Calculated properties

DFT-PBEsol gives ScGeSe2I (I-4m2) a density of 4.551 g/cm³, a mean distance to the nearest neighbour of 2.666 Å, a lattice constant a of 4.216 Å, a lattice constant c of 16.52 Å and a mean distance from the Ge site to its 6 nearest neighbours of 2.886 Å.
WC predicts that Gd2CuO4 (I4/mmm) has a net moment of 2.00 μB/atom.
SevenNet-0 (machine-learned potential) gives C54 titanium disilicide a volume of 14.2 Å³/atom. In the lab, it shows a volume of 14.14 Å³/atom (diffraction).
DFT-r2SCAN gives Cu2CdZnO4 (Pm, no. 6) a density of 6.083 g/cm³, a mean distance to the nearest neighbour of 1.977 Å, a lattice constant a of 5.368 Å, a lattice constant b of 3.255 Å, a lattice constant c of 5.762 Å and a β of the conventional cell of 90.90 °.
DFT-PBEsol predicts that CuGa2GeN4 (P-6m2) has a density of 6.324 g/cm³, a mean distance to the nearest neighbour of 1.911 Å, a lattice constant a of 3.239 Å, a lattice constant c of 9.583 Å and a mean distance from the Ge site to its 5 nearest neighbours of 1.972 Å.
DFT-PBE predicts that potassium niobate (Pm-3m, no. 221) (under biaxial strain of +1% in the (001) plane) has a density of 4.508 g/cm³, a mean distance to the nearest neighbour of 2.186 Å, a shortest distance from O to its first shell of neighbours of 2.005 Å, a longest distance from O to its first shell of neighbours of 2.033 Å and a strain normal to the (001) plane of -0.378 %. In experiments on unstrained KNbO3 (cubic perovskite, Pm-3m), the density is 4.634 g/cm³ (calculated from crystal structure).
DFT (LDA) predicts that GaAlO3 (R-3, no. 148) has a mean electron mass of 0.31 m_e.
MACE-MPA-0 (machine-learned potential) predicts that ZrPtNi2Si4 (Pm) (remark: without LO-TO splitting) has a top optical phonon of 388 cm-1.
optB88-vdW gives HfCl4 (P2/c) (-1% uniaxial strain along [001]) a computed smallest direct gap of 3.958 eV.
PET-OMat-S (machine-learned potential) predicts that Sr2ZrSnO6 (I4/m, no. 87) has a volume of 14.0 Å³/atom.
DFT-r2SCAN predicts that AlP (P63/mmc) has an energy of formation of -0.43 eV/atom. Experiment gives AlP (cubic, F-43m) a formation enthalpy of -164.4 kJ/mol, or -0.8519 eV/atom (298 K).
LDA+U predicts that BaCu2O2 (I4_1/amd, no. 141) has a volume of 15.6 Å³/atom. In the lab, it shows a volume of 16.48 Å³/atom (diffraction).